How well do first-principles methods describe NaAu(SO4)2 (P21/c)?

### Volume
| source | value | notes |
|---|---|---|
| lab | 13.67 Å³/atom | diffraction |
| r2SCAN meta-GGA | 13.69 Å³/atom | calculated |